Simulation summary

Crystal  Symmetry  Case  Functional  Average volume per atom [Å^3/atom]  expt.
tetragonal intermetallic Ag6CdGa  P4/mmm  -  r2SCAN  17.4  -
tetragonal LaPdGeN  P4/nmm  -  PBEsol  17.1  -
Ca2LaYAl4Si4  C2/m  -  HSE06  21.9  -
Na4CdAs2  R-3m  -  PBEsol  28.0  -
monoclinic intermetallic RhCu4Al5  C2/m  +4.5% biaxial strain in the (010) plane  HSE06  14.9  -
hexagonal mercury cobalt sulfide HgCoS2  P63/mmc  -  LDA  17.2  -
cubic intermetallic Ca2ZnSn  Fm-3m  -  r²SCAN0  27.0  -
monoclinic tin platinum sulfide SnPt4S10  C2/m  at 4.5 GPa  rev-vdW-DF2  17.5  -
monoclinic C5H5NO3S  P21/c  -  HSE06+D3  9.7  volume = 10.26 Å³/atom (298 K, diffraction)
tetragonal Pb2Cd2S3Se  P4/mmm  -  MACE-MPA-0 (machine-learned potential)  24.9  -
cubic barium uranium copper sulfide Ba2UCuS6  Fm-3m  -  r2SCAN  24.1  -
Ni3Co7  C2/m  -  r2SCAN  10.7  -
rhombohedral intermetallic Mo3Pt2Cu3  R32  -  r²SCAN+rVV10  14.3  -
orthorhombic titanium platinum silicide TiPtSi2  Pmmm  -3% uniaxial strain along [010]  PBEsol  13.9  -
monoclinic lead tin selenide PbSn4Se5  C2/m  +1.2% biaxial strain in the (001) plane  PBEsol  27.1  -
orthorhombic chromium cobalt boride CrCo2B4  Immm  -  PET-OMat-S (machine-learned potential)  7.7  -
hexagonal tantalum disilicide  -  -  AM05  14.2  volume = 14.47 Å³/atom (diffraction)
tetragonal scandium silver arsenide ScAg5As  P4/mmm  -1% biaxial strain in the (001) plane  PBEsol  18.5  -
C  R-3m  -1% uniaxial strain along [0001]  GFN1-xTB (tight binding)  8.5  unstrained C (Fd-3m): volume = 5.67 Å³/atom (323 K, diffraction)
Ga2TeSe  P3m1  -  HSE06+D3  27.8  -
monoclinic hafnium zirconium titanium oxide HfZrTi2O8  Cm  -  r2SCAN  12.9  -
monoclinic Y2Si2O7 (YPS)  P21/m  -2% biaxial strain in the (001) plane  PBEsol  12.4  unstrained Y2Si2O7 (P21/m): volume = 12.79 Å³/atom (diffraction)
trigonal titanium iridium platinum silicide Ti3IrPt2Si3  P3m1  -  PBEsol  16.8  -
tetragonal Li2BaSiO4 (barium lithium orthosilicate)  I-42m  +2% biaxial strain in the (100) plane  PET-OMat-S (machine-learned potential)  13.0  unstrained Li2BaSiO4 (P63cm): volume = 12.55 Å³/atom (298 K, diffraction)